1. CdSb (Pbca): PBE formation energy per atom 0.0 eV per atom [measured: formation enthalpy = -14 kJ/mol (298 K, thermochemical tables)]
2. SrCo$_{2}$Ga$_{9}$ (P6/mmm): PBE lattice parameter a 7.939 Å, c-axis lattice parameter 3.908 Å